Relaxed structures from a DFT study of Fe on Mo's site in MoS2 (R3m)

They can include metastable forms and reference structures, such as a clean host or a free molecule. Learned potentials proposed many of the starting structures, and made any amorphous part.

A periodic cell (FeMo15S32, charge +2), relaxed in DD-RSH-CAM with forces of up to 0.14 eV/Å left:
48
Lattice="6.3508 -3.6667 -6.1949 0 7.3333 -6.1949 6.3508 3.6667 6.1949" pbc="T T T"
S 3.19 3.656 -7.758
S 6.351 -1.827 -7.706
S 6.35 3.663 -7.737
S 1.592 6.418 -7.711
S 11.11 6.418 -7.711
Mo 6.352 1.826 -6.207
Mo 4.761 4.586 -6.21
Mo 7.942 4.585 -6.21
S 6.351 -1.826 -4.712
S 4.758 0.931 -4.662
S 7.944 0.93 -4.663
S 3.188 3.658 -4.663
S 6.351 3.665 -4.678
S 9.515 3.658 -4.664
S 1.593 6.418 -4.711
S 4.783 6.409 -4.658
S 7.92 6.409 -4.66
S 11.11 6.418 -4.711
S 4.784 -0.925 -1.57
S 7.917 -0.926 -1.57
S 3.184 1.841 -1.551
S 6.351 1.838 -1.558
S 9.518 1.841 -1.551
S 1.591 4.597 -1.56
S 4.766 4.58 -1.554
S 7.935 4.58 -1.553
S 11.11 4.597 -1.559
S 3.16 7.323 -1.563
S 6.351 7.325 -1.549
Mo 3.237 -0.007 -0.018
Mo 6.352 -0.001 -0.019
Mo 9.467 -0.007 -0.019
Mo 4.768 2.747 -0.019
Mo 7.935 2.747 -0.019
Mo 1.618 2.796 -0.014
Mo 11.086 2.796 -0.014
Mo 3.179 5.499 -0.017
Mo 6.352 5.497 -0.02
Mo 9.524 5.499 -0.016
Mo 4.732 8.208 -0.018
Mo 7.971 8.208 -0.017
S 3.19 1.84 1.52
S 6.352 1.837 1.521
S 9.514 1.84 1.519
S 4.77 4.58 1.518
S 7.933 4.58 1.518
S 6.351 7.322 1.514
Fe 6.353 3.666 6.178

A periodic cell (FeMo15S32, charge +1, net moment 1 μB), relaxed in DD-RSH-CAM with forces of up to 0.16 eV/Å left:
48
Lattice="6.3508 -3.6667 -6.1949 0 7.3333 -6.1949 6.3508 3.6667 6.1949" pbc="T T T"
S 6.352 -1.766 -7.752
S 3.193 3.661 -7.76
S 9.507 3.66 -7.76
S 4.758 0.947 -7.749
S 7.944 0.948 -7.749
S 6.35 3.677 -7.746
S 1.583 6.396 -7.715
S 11.115 6.393 -7.719
Fe 6.35 -3.642 -6.211
Mo 4.765 -0.869 -6.211
Mo 7.941 -0.868 -6.212
Mo 6.351 1.851 -6.211
Mo 4.766 4.585 -6.21
Mo 7.936 4.585 -6.21
Mo 3.215 7.313 -6.21
Mo 9.491 7.312 -6.21
S 6.353 -1.768 -4.674
S 4.758 0.945 -4.673
S 7.946 0.946 -4.673
S 3.19 3.661 -4.661
S 6.351 3.675 -4.672
S 9.512 3.66 -4.662
S 1.583 6.393 -4.704
S 4.778 6.408 -4.662
S 7.924 6.408 -4.663
S 11.116 6.389 -4.699
S 4.776 -0.925 -1.562
S 7.926 -0.925 -1.561
S 6.352 1.83 -1.553
S 4.762 4.573 -1.556
S 7.94 4.573 -1.555
S 6.351 7.309 -1.553
S 3.165 1.832 -1.542
S 9.538 1.831 -1.541
Mo 6.351 -0.004 -0.017
Mo 4.763 2.745 -0.018
Mo 7.941 2.745 -0.018
Mo 3.179 5.506 -0.017
Mo 6.352 5.478 -0.018
Mo 9.525 5.507 -0.017
Mo 4.737 8.194 -0.019
Mo 7.966 8.193 -0.018
S 3.168 1.834 1.51
S 6.352 1.83 1.518
S 9.536 1.833 1.51
S 4.764 4.573 1.522
S 7.939 4.573 1.522
S 6.35 7.31 1.515

A periodic cell (FeMo15S32, charge +1, net moment 3 μB), relaxed in DD-RSH-CAM:
48
Lattice="6.3508 -3.6667 -6.1949 0 7.3333 -6.1949 6.3508 3.6667 6.1949" pbc="T T T"
S 4.759 0.95 -7.75
S 7.943 0.95 -7.75
S 3.192 3.649 -7.752
S 6.35 3.668 -7.753
S 4.789 6.405 -7.756
S 7.913 6.404 -7.756
S 6.351 -1.751 -7.742
S 1.648 6.385 -7.748
S 11.055 6.386 -7.748
Mo 4.771 -0.863 -6.21
Mo 7.932 -0.863 -6.21
Mo 6.352 1.848 -6.209
Mo 1.627 4.558 -6.213
Mo 4.772 4.576 -6.213
Mo 7.931 4.576 -6.214
Mo 11.075 4.558 -6.214
Mo 3.233 7.298 -6.213
Mo 9.47 7.298 -6.214
S 6.352 -1.753 -4.683
S 4.758 0.95 -4.667
S 7.945 0.95 -4.667
S 3.192 3.653 -4.671
S 6.351 3.673 -4.67
S 9.511 3.653 -4.671
S 1.649 6.386 -4.676
S 4.789 6.405 -4.668
S 7.914 6.405 -4.668
S 11.053 6.385 -4.676
S 6.351 1.834 -1.552
S 4.765 4.576 -1.552
S 7.936 4.576 -1.551
S 3.159 7.316 -1.558
S 3.161 1.825 -1.54
S 9.541 1.826 -1.541
S 6.351 7.338 -1.545
Mo 6.352 0.006 -0.016
Mo 4.759 2.742 -0.014
Mo 7.944 2.742 -0.013
Mo 3.179 5.498 -0.015
Mo 6.351 5.494 -0.016
Mo 9.524 5.497 -0.015
Fe 6.352 10.986 -0.019
S 3.161 1.826 1.51
S 6.351 1.835 1.523
S 9.542 1.826 1.509
S 4.767 4.578 1.523
S 7.935 4.578 1.523
S 6.351 7.342 1.509

A periodic cell (FeMo15S32, charge -2, net moment 4 μB), relaxed in DD-RSH-CAM with forces of up to 0.12 eV/Å left:
48
Lattice="6.3508 -3.6667 -6.1949 0 7.3333 -6.1949 6.3508 3.6667 6.1949" pbc="T T T"
S 6.361 -1.746 -7.728
S 7.942 0.95 -7.746
S 4.769 0.958 -7.743
S 3.184 3.665 -7.741
S 6.349 3.677 -7.738
S 9.51 3.655 -7.745
S 1.611 6.398 -7.728
S 4.769 6.42 -7.731
S 7.919 6.404 -7.741
S 11.068 6.372 -7.729
Mo 4.79 -0.847 -6.199
Mo 3.19 1.845 -6.198
Mo 9.514 1.843 -6.198
Mo 6.356 1.853 -6.2
Mo 4.767 4.583 -6.2
Mo 7.934 4.578 -6.199
Mo 6.356 7.325 -6.198
Mo 9.482 7.289 -6.199
Fe 12.691 7.322 -6.196
S 6.361 -1.747 -4.667
S 4.77 0.959 -4.653
S 3.188 3.663 -4.654
S 6.349 3.677 -4.662
S 1.614 6.397 -4.664
S 4.771 6.418 -4.664
S 7.92 6.404 -4.654
S 11.064 6.369 -4.663
S 7.942 0.95 -4.65
S 9.509 3.653 -4.65
S 3.179 1.836 -1.531
S 6.362 1.834 -1.53
S 9.562 1.823 -1.521
S 4.765 4.585 -1.532
S 7.948 4.579 -1.533
S 6.354 7.328 -1.529
Mo 3.214 0.01 -0.001
Mo 4.768 2.749 -0.001
Mo 7.96 2.743 -0.002
Mo 1.619 2.81 -0.003
Mo 6.358 5.495 0
Mo 4.735 8.192 -0.002
Mo 7.96 8.209 -0.002
S 3.179 1.835 1.527
S 6.364 1.833 1.528
S 9.564 1.821 1.514
S 4.764 4.584 1.531
S 7.95 4.577 1.532
S 6.355 7.33 1.525

A periodic cell (FeMo15S32, charge -3, net moment 5 μB), relaxed in DD-RSH-CAM:
48
Lattice="6.3508 -3.6667 -6.1949 0 7.3333 -6.1949 6.3508 3.6667 6.1949" pbc="T T T"
S 6.354 -1.784 -7.728
S 4.771 0.938 -7.747
S 7.937 0.939 -7.746
S 3.2 3.661 -7.747
S 6.354 3.67 -7.739
S 9.508 3.662 -7.746
S 1.621 6.399 -7.717
S 4.781 6.411 -7.738
S 7.928 6.41 -7.738
S 11.087 6.4 -7.717
Fe 6.352 -3.658 -6.193
Mo 4.741 -0.866 -6.198
Mo 3.199 1.844 -6.2
Mo 6.355 1.841 -6.202
Mo 9.511 1.845 -6.2
Mo 1.629 4.535 -6.198
Mo 11.081 4.535 -6.197
Mo 4.775 4.579 -6.201
Mo 7.935 4.579 -6.2
Mo 6.355 7.317 -6.197
S 6.354 -1.783 -4.667
S 4.773 0.941 -4.653
S 7.936 0.941 -4.652
S 3.203 3.658 -4.652
S 6.355 3.668 -4.664
S 9.506 3.658 -4.651
S 1.627 6.394 -4.67
S 4.783 6.406 -4.656
S 7.926 6.407 -4.655
S 11.082 6.394 -4.669
S 3.175 1.833 -1.526
S 6.353 1.831 -1.529
S 9.532 1.833 -1.526
S 4.761 4.59 -1.532
S 7.946 4.59 -1.532
S 6.354 7.345 -1.526
Mo 3.235 0 0
Mo 9.475 0 0
Mo 1.617 2.801 -0.002
Mo 4.766 2.753 -0.001
Mo 7.943 2.753 -0.001
Mo 6.354 5.503 -0.002
S 3.175 1.834 1.524
S 6.354 1.831 1.527
S 9.533 1.834 1.523
S 4.76 4.59 1.528
S 7.949 4.59 1.528
S 6.355 7.344 1.52

A periodic cell (FeMo15S32, charge -4, net moment 2 μB), relaxed in DD-RSH-CAM with forces of up to 0.11 eV/Å left:
48
Lattice="6.3508 -3.6667 -6.1949 0 7.3333 -6.1949 6.3508 3.6667 6.1949" pbc="T T T"
S 7.934 1.004 -7.773
S 4.829 6.378 -7.767
S 6.351 -1.732 -7.727
S 4.772 0.955 -7.746
S 3.212 3.652 -7.745
S 6.366 3.68 -7.749
S 9.515 3.664 -7.745
S 1.662 6.372 -7.714
S 7.936 6.414 -7.739
S 11.05 6.376 -7.75
Mo 4.741 -0.84 -6.198
Mo 7.905 -0.751 -6.201
Mo 3.205 1.847 -6.199
Mo 6.359 1.875 -6.203
Mo 9.51 1.857 -6.2
Mo 1.647 4.521 -6.194
Mo 11.074 4.539 -6.197
Mo 4.801 4.57 -6.201
Mo 7.939 4.582 -6.201
Mo 3.302 7.23 -6.198
Mo 6.362 7.312 -6.198
Mo 9.474 7.325 -6.194
Fe 12.655 7.313 -6.193
S 6.352 -1.731 -4.672
S 4.775 0.958 -4.652
S 3.218 3.648 -4.65
S 6.366 3.679 -4.656
S 9.512 3.66 -4.653
S 1.67 6.367 -4.673
S 7.934 6.41 -4.654
S 7.934 1.006 -4.628
S 4.832 6.375 -4.628
S 11.048 6.373 -4.639
S 3.115 1.802 -1.497
S 6.338 1.829 -1.526
S 9.535 1.832 -1.52
S 4.755 4.575 -1.529
S 7.944 4.584 -1.526
S 6.355 7.341 -1.519
Mo 4.748 2.741 0
Mo 7.938 2.745 0
Mo 6.348 5.497 0
S 3.112 1.801 1.488
S 6.339 1.828 1.526
S 9.538 1.832 1.518
S 4.752 4.575 1.529
S 7.946 4.584 1.527
S 6.354 7.341 1.517

A periodic cell (FeMo15S32, charge -4, net moment 6 μB), relaxed in DD-RSH-CAM with forces of up to 0.13 eV/Å left:
48
Lattice="6.3508 -3.6667 -6.1949 0 7.3333 -6.1949 6.3508 3.6667 6.1949" pbc="T T T"
S 7.935 0.963 -7.756
S 6.348 -1.783 -7.725
S 4.771 0.949 -7.746
S 3.2 3.658 -7.745
S 6.36 3.677 -7.739
S 9.511 3.663 -7.748
S 1.627 6.392 -7.713
S 4.8 6.4 -7.748
S 7.928 6.408 -7.744
S 11.09 6.4 -7.712
Mo 4.75 -0.844 -6.199
Mo 7.936 -0.817 -6.198
Mo 3.196 1.844 -6.2
Mo 6.357 1.861 -6.203
Mo 9.507 1.851 -6.2
Mo 1.639 4.531 -6.195
Mo 11.071 4.538 -6.195
Mo 4.782 4.578 -6.201
Mo 7.941 4.582 -6.2
Mo 3.262 7.286 -6.195
Mo 6.359 7.311 -6.198
Mo 9.466 7.311 -6.195
S 6.349 -1.781 -4.673
S 4.773 0.951 -4.654
S 3.205 3.654 -4.652
S 6.36 3.675 -4.664
S 1.631 6.389 -4.674
S 11.088 6.397 -4.675
S 7.934 0.965 -4.645
S 9.508 3.659 -4.649
S 4.804 6.397 -4.646
S 7.925 6.405 -4.649
S 3.156 1.823 -1.502
S 6.349 1.827 -1.528
S 9.533 1.831 -1.517
S 4.758 4.584 -1.529
S 7.94 4.586 -1.531
S 6.352 7.343 -1.52
Fe 0.01 0.004 0
Mo 4.762 2.747 -0.001
Mo 7.936 2.754 -0.002
Mo 6.353 5.502 -0.001
S 3.155 1.823 1.497
S 6.35 1.827 1.526
S 9.536 1.832 1.512
S 4.757 4.584 1.527
S 7.944 4.586 1.528
S 6.353 7.341 1.519

A periodic cell (FeMo15S32, charge -4, net moment 4 μB), relaxed in DD-RSH-CAM with forces of up to 0.14 eV/Å left:
48
Lattice="6.3508 -3.6667 -6.1949 0 7.3333 -6.1949 6.3508 3.6667 6.1949" pbc="T T T"
S 3.201 3.66 -7.753
S 9.506 3.661 -7.752
S 6.353 -1.781 -7.721
S 4.771 0.935 -7.746
S 7.936 0.937 -7.745
S 6.354 3.671 -7.739
S 1.625 6.394 -7.72
S 4.777 6.413 -7.738
S 7.932 6.413 -7.739
S 11.086 6.397 -7.716
Mo 3.202 1.841 -6.198
Mo 6.353 1.847 -6.202
Mo 9.51 1.842 -6.197
Mo 1.628 4.53 -6.199
Mo 4.779 4.581 -6.201
Mo 7.931 4.583 -6.2
Mo 6.356 7.315 -6.198
S 6.354 -1.78 -4.673
S 4.774 0.939 -4.652
S 7.934 0.94 -4.652
S 6.354 3.669 -4.663
S 1.624 6.392 -4.674
S 4.78 6.41 -4.656
S 7.929 6.411 -4.654
S 11.084 6.393 -4.674
S 3.204 3.66 -4.646
S 9.504 3.661 -4.645
S 3.171 1.824 -1.545
S 6.352 1.841 -1.514
S 9.535 1.823 -1.547
S 4.761 4.591 -1.532
S 7.945 4.591 -1.532
S 6.353 7.35 -1.53
Fe 0.017 0.001 -0.003
Mo 3.23 0.006 0
Mo 9.477 0.008 0
Mo 4.727 2.75 0
Mo 7.98 2.747 -0.001
Mo 1.638 2.793 -0.001
Mo 11.069 2.793 -0.002
Mo 6.353 5.518 -0.003
Mo 4.732 8.197 -0.003
S 3.171 1.826 1.545
S 6.354 1.841 1.514
S 9.537 1.826 1.544
S 4.762 4.594 1.531
S 7.946 4.593 1.529
S 6.355 7.348 1.523

A periodic cell (FeMo15S32), relaxed in DD-RSH-CAM:
48
Lattice="6.3508 -3.6667 -6.1949 0 7.3333 -6.1949 6.3508 3.6667 6.1949" pbc="T T T"
S 6.352 -1.775 -7.709
S 4.762 0.949 -7.733
S 7.942 0.949 -7.732
S 6.352 3.686 -7.725
S 4.747 6.408 -7.734
S 7.957 6.407 -7.734
Fe 6.353 -3.458 -6.197
Mo 4.785 -0.885 -6.2
Mo 7.922 -0.886 -6.2
Mo 3.174 1.84 -6.197
Mo 6.353 1.856 -6.196
Mo 4.745 4.586 -6.197
Mo 7.96 4.586 -6.197
Mo 3.175 7.316 -6.196
Mo 6.353 7.319 -6.197
Mo 9.531 7.315 -6.198
S 1.439 6.46 -4.771
S 11.266 6.46 -4.77
S 6.353 -1.774 -4.689
S 4.762 0.945 -4.662
S 7.943 0.945 -4.662
S 6.352 3.687 -4.666
S 4.747 6.407 -4.66
S 7.958 6.407 -4.66
S 3.165 3.666 -4.647
S 9.54 3.667 -4.647
S 3.188 7.333 -1.552
S 9.516 7.332 -1.552
S 3.155 1.809 -1.538
S 6.352 1.821 -1.531
S 9.549 1.809 -1.538
S 4.754 4.558 -1.536
S 7.95 4.558 -1.536
S 6.352 7.272 -1.549
S 4.913 10.126 -1.428
S 7.791 10.126 -1.428
Mo 4.748 2.728 -0.002
Mo 7.958 2.728 -0.002
Mo 3.182 5.508 -0.002
Mo 6.353 5.456 -0.001
Mo 4.8 8.165 -0.003
Mo 7.906 8.165 -0.003
S 3.156 1.811 1.534
S 6.353 1.82 1.526
S 9.549 1.811 1.533
S 4.753 4.556 1.534
S 7.952 4.556 1.534
S 6.352 7.273 1.545

A periodic cell (FeMo15S32), relaxed in DD-RSH-CAM:
48
Lattice="6.3508 -3.6667 -6.1949 0 7.3333 -6.1949 6.3508 3.6667 6.1949" pbc="T T T"
S 7.91 6.406 -7.751
S 6.35 -1.751 -7.737
S 4.759 0.948 -7.737
S 7.947 0.946 -7.734
S 3.198 3.658 -7.746
S 6.351 3.67 -7.736
S 9.507 3.662 -7.743
S 1.623 6.39 -7.722
S 4.786 6.406 -7.75
S 11.084 6.402 -7.714
Mo 4.764 -0.864 -6.196
Mo 7.938 -0.871 -6.196
Mo 3.177 1.839 -6.198
Mo 6.352 1.847 -6.198
Mo 1.636 4.546 -6.199
Mo 4.773 4.584 -6.199
Mo 7.929 4.585 -6.199
Mo 11.074 4.557 -6.199
Mo 3.234 7.311 -6.197
Mo 6.349 7.329 -6.198
Mo 9.457 7.313 -6.196
S 6.35 -1.753 -4.657
S 4.759 0.949 -4.657
S 7.948 0.947 -4.659
S 6.352 3.67 -4.661
S 9.508 3.662 -4.653
S 1.624 6.388 -4.672
S 11.082 6.397 -4.678
S 3.198 3.658 -4.649
S 4.788 6.404 -4.645
S 7.908 6.403 -4.642
S 3.164 1.837 -1.526
S 6.351 1.834 -1.538
S 9.541 1.84 -1.524
S 4.768 4.58 -1.538
S 7.936 4.58 -1.537
S 6.35 7.335 -1.53
Mo 4.764 2.75 -0.002
Mo 7.937 2.749 -0.001
Mo 3.18 5.508 -0.003
Mo 6.352 5.496 -0.001
Fe 6.394 10.918 -0.005
S 3.166 1.836 1.523
S 6.351 1.832 1.535
S 9.54 1.839 1.523
S 4.768 4.581 1.537
S 7.936 4.581 1.536
S 6.35 7.338 1.523

A periodic cell (FeMo15S32, net moment 2 μB), relaxed in HSE06:
48
Lattice="6.3508 -3.6667 -6.1949 0 7.3333 -6.1949 6.3508 3.6667 6.1949" pbc="T T T"
S 6.354 -1.771 -7.736
S 4.763 0.941 -7.736
S 7.945 0.941 -7.736
S 3.191 3.659 -7.737
S 6.354 3.672 -7.739
S 9.516 3.659 -7.737
S 1.624 6.399 -7.733
S 4.781 6.412 -7.741
S 7.927 6.412 -7.741
S 11.084 6.399 -7.732
Mo 4.772 -0.877 -6.198
Mo 7.937 -0.877 -6.198
Mo 3.18 1.836 -6.198
Mo 6.355 1.848 -6.199
Mo 1.628 4.573 -6.197
Mo 4.776 4.583 -6.199
Mo 7.934 4.583 -6.199
Mo 11.081 4.573 -6.197
Mo 3.21 7.308 -6.198
Mo 9.499 7.308 -6.199
S 6.355 -1.772 -4.661
S 4.763 0.94 -4.659
S 7.946 0.941 -4.66
S 3.193 3.657 -4.658
S 6.354 3.671 -4.659
S 9.516 3.657 -4.658
S 1.628 6.395 -4.657
S 4.782 6.411 -4.654
S 7.927 6.411 -4.654
S 11.079 6.394 -4.656
S 3.168 1.831 -1.529
S 6.354 1.834 -1.539
S 9.54 1.831 -1.529
S 4.77 4.581 -1.539
S 7.938 4.581 -1.538
S 6.354 7.344 -1.528
Fe 0.004 0.004 -0.002
Mo 6.355 -0.001 -0.003
Mo 4.768 2.749 -0.002
Mo 7.941 2.749 -0.002
Mo 3.179 5.503 -0.004
Mo 6.355 5.5 -0.002
S 3.168 1.831 1.524
S 6.354 1.833 1.536
S 9.541 1.831 1.524
S 4.77 4.58 1.536
S 7.939 4.58 1.536
S 6.354 7.345 1.524

A periodic cell (FeMo15S32, charge -1, net moment 3 μB), relaxed in HSE06 with forces of up to 0.11 eV/Å left:
48
Lattice="6.3508 -3.6667 -6.1949 0 7.3333 -6.1949 6.3508 3.6667 6.1949" pbc="T T T"
S 6.354 -1.74 -7.747
S 4.762 0.955 -7.739
S 7.946 0.955 -7.739
S 3.176 3.664 -7.74
S 6.354 3.678 -7.735
S 1.601 6.403 -7.724
S 4.775 6.41 -7.736
S 7.933 6.41 -7.736
S 11.107 6.403 -7.724
Fe 6.354 -3.612 -6.197
Mo 4.783 -0.857 -6.199
Mo 7.927 -0.858 -6.199
Mo 3.18 1.844 -6.199
Mo 6.355 1.853 -6.199
Mo 4.766 4.583 -6.199
Mo 7.944 4.583 -6.199
Mo 3.194 7.289 -6.197
Mo 9.515 7.289 -6.197
S 4.762 0.954 -4.658
S 7.947 0.954 -4.658
S 3.178 3.662 -4.656
S 6.354 3.678 -4.663
S 9.531 3.662 -4.656
S 1.603 6.4 -4.668
S 4.777 6.408 -4.658
S 7.933 6.408 -4.658
S 11.105 6.399 -4.667
S 6.354 -1.738 -4.649
S 3.154 1.824 -1.523
S 6.354 1.832 -1.537
S 9.553 1.824 -1.524
S 4.765 4.571 -1.535
S 7.943 4.571 -1.535
S 3.181 7.331 -1.545
S 6.354 7.313 -1.541
Mo 6.355 -0.001 -0.003
Mo 4.76 2.737 -0.002
Mo 7.95 2.737 -0.002
Mo 3.179 5.511 -0.004
Mo 6.355 5.489 -0.001
Mo 4.773 8.208 -0.002
Mo 7.937 8.208 -0.002
S 3.154 1.824 1.519
S 6.355 1.832 1.535
S 9.555 1.824 1.518
S 4.765 4.57 1.533
S 7.944 4.57 1.533
S 6.354 7.314 1.536

A periodic cell (FeMo15S32, net moment 2 μB), relaxed in DD-RSH-CAM with forces of up to 0.20 eV/Å left:
48
Lattice="6.3508 -3.6667 -6.1949 0 7.3333 -6.1949 6.3508 3.6667 6.1949" pbc="T T T"
S 6.357 -1.77 -7.736
S 4.765 0.946 -7.736
S 7.941 0.947 -7.739
S 3.198 3.661 -7.739
S 6.351 3.673 -7.741
S 9.508 3.659 -7.74
S 1.637 6.391 -7.734
S 4.784 6.409 -7.74
S 7.922 6.408 -7.739
S 11.075 6.389 -7.734
Fe 6.349 -3.661 -6.197
Mo 4.768 -0.867 -6.197
Mo 7.946 -0.865 -6.198
Mo 3.179 1.839 -6.198
Mo 6.355 1.853 -6.198
Mo 1.629 4.556 -6.197
Mo 4.779 4.581 -6.197
Mo 7.929 4.579 -6.197
Mo 11.077 4.555 -6.198
Mo 3.225 7.315 -6.198
Mo 9.486 7.308 -6.198
S 6.358 -1.773 -4.661
S 4.764 0.946 -4.658
S 7.943 0.947 -4.656
S 3.199 3.658 -4.655
S 6.353 3.672 -4.652
S 9.508 3.657 -4.655
S 1.64 6.387 -4.657
S 4.785 6.408 -4.652
S 7.922 6.408 -4.653
S 11.071 6.385 -4.657
S 3.17 1.835 -1.527
S 6.354 1.833 -1.539
S 9.541 1.833 -1.524
S 4.766 4.585 -1.543
S 7.941 4.584 -1.54
S 6.355 7.342 -1.53
Mo 6.353 0.001 -0.002
Mo 4.772 2.755 -0.003
Mo 7.941 2.751 -0.003
Mo 3.178 5.504 -0.004
Mo 6.354 5.494 -0.003
S 3.171 1.835 1.521
S 6.355 1.834 1.533
S 9.541 1.832 1.519
S 4.767 4.585 1.536
S 7.941 4.583 1.535
S 6.354 7.342 1.523

A periodic cell (FeMo15S32, charge -1, net moment 3 μB), relaxed in DD-RSH-CAM with forces of up to 0.14 eV/Å left:
48
Lattice="6.3508 -3.6667 -6.1949 0 7.3333 -6.1949 6.3508 3.6667 6.1949" pbc="T T T"
S 6.354 -1.728 -7.74
S 4.766 0.961 -7.741
S 7.942 0.961 -7.741
S 3.181 3.663 -7.739
S 6.354 3.676 -7.739
S 9.526 3.663 -7.738
S 1.608 6.401 -7.725
S 4.777 6.404 -7.737
S 7.93 6.403 -7.737
S 11.1 6.401 -7.725
Fe 6.354 -3.616 -6.197
Mo 4.766 -0.846 -6.199
Mo 7.944 -0.846 -6.199
Mo 3.183 1.842 -6.199
Mo 9.527 1.842 -6.198
Mo 6.355 1.858 -6.198
Mo 4.773 4.58 -6.198
Mo 7.936 4.58 -6.198
Mo 3.209 7.294 -6.197
Mo 9.5 7.294 -6.198
S 6.354 -1.727 -4.656
S 4.766 0.961 -4.654
S 7.943 0.961 -4.654
S 3.183 3.661 -4.656
S 6.354 3.676 -4.655
S 9.526 3.661 -4.656
S 1.61 6.398 -4.668
S 4.779 6.402 -4.657
S 7.93 6.402 -4.657
S 11.098 6.397 -4.667
S 3.158 1.826 -1.523
S 6.354 1.827 -1.54
S 9.55 1.826 -1.524
S 4.761 4.573 -1.538
S 7.947 4.573 -1.538
S 6.354 7.309 -1.535
Mo 6.355 -0.003 -0.003
Mo 4.768 2.741 -0.002
Mo 7.941 2.741 -0.002
Mo 6.355 5.477 -0.002
Mo 4.77 8.197 -0.002
Mo 7.939 8.197 -0.002
S 3.158 1.826 1.518
S 6.355 1.826 1.535
S 9.551 1.826 1.517
S 4.76 4.572 1.535
S 7.949 4.572 1.534
S 6.354 7.309 1.529
